Si3Ge7 [R3m], -2% biaxial strain in the (0001) plane; PET-OMat-S (machine-learned potential); atomic volume: 22 Å³ per atom
BaTa2O6 (barium tantalum oxide) [P-31m]; r²SCAN; atomic volume: 16 Å³ per atom
Mg-Ti-Fe compound MgTiFe4 [F-43m]; PET-OMat-S (machine-learned potential); atomic volume: 13 Å³ per atom
SbBN2 [P-4m2]; PET-MAD-S 1.6 (machine-learned potential); atomic volume: 10 Å³ per atom
CuSiSO2 [Pmc21], at 1 GPa; r²SCAN+D3(BJ); atomic volume: 14 Å³ per atom
Ga2SbS4 [I4/m], +0.8% biaxial strain in the (001) plane; r²SCAN; atomic volume: 24 Å³ per atom
SbCrF6 [R-3]; r²SCAN+rVV10; atomic volume: 14 Å³ per atom
alpha-TeO2 [P41212], -2% biaxial strain in the (110) plane; GGA-PBEsol; atomic volume: 14 Å³ per atom [expt.: unstrained TeO2 (P41212): volume 14.70 Å³/atom (diffraction)]